formula, symmetry, case, theory, remark, result, experimental value
Rb5AuI4, #139, -, HSE06, -, computed band gap 3.52 eV, -
La2Ni2GeAs, P-6m2, -, SevenNet-l3i5 (machine-learned potential), -, C44 34.55 GPa; ν_H 0.366; polycrystalline longitudinal sound velocity 4.278 km/s; transverse acoustic velocity v_T in polycrystalline form 1.968 km/s; Debye temperature derived from elastic moduli 239.5 K, -
MnFe2Pt, #139, -, MACE-MPA-0 (machine-learned potential), not the ground state; doubtful: it relaxed to a cell whose proportions differ from the given one's by over 8%, compression modulus 148 GPa, -
InAl2B2As5, #44, -, PET-MAD-S 1.6 (machine-learned potential), -, formation energy from the elements -0.18 eV/atom, -
Ti3IrGa5, #189, -, GGA-PBEsol, -, formation energy from the elements -0.52 eV/atom, -
LaLuO3, Pnma, -, SG4, -, computed band gap 4.19 eV, "optical gap = 5.6 eV (at an unstated temperature, on a single crystal)"
Zn2As3Br, C2/c, -, LDA, without LO-TO splitting, highest optical phonon frequency at Γ 291 cm^-1, -
Zn3SSeTe, #8, strained +3.38% in shear between [001] and [010], r2SCAN+D3(BJ)-ATM, -, "lowest zone-center optical phonon frequency (negative if imaginary) 62.59 cm^-1; relative permittivity ε_r (electronic contribution, averaged over directions) 6.639; directionally averaged long-wavelength refractive index 2.577", -
V2Ag5Au3, #38, -, GGA-PBEsol, doubtful: two programs disagree under PBEsol, largest atomic spin magnetic moment 1.452 μ_B; VAu4–VAg4 mixing energy (I4/mmm endmembers as reference) -15.07 meV/atom, -
Ac2NOBr, #156, -, r²SCAN, -, ε(0) 11.7, -
LuSbI6, #5, -, HSE06+D3, -, computed min. direct gap 3.251 eV, -
quaternary Heusler MnFeCoSi, -, -, GGA-PBEsol, -, isotropic shear modulus μ (Hill approximation) 119.0 GPa; isotropic Young's modulus in the Voigt–Reuss–Hill (VRH) scheme 309.2 GPa; C11 347.8 GPa; C12 211.0 GPa; C44 172.3 GPa; largest atomic spin magnetic moment 2.560 μ_B, "ordered moment = 2.22 μB (polycrystal, for Mn, 295 K, XMCD sum rules)"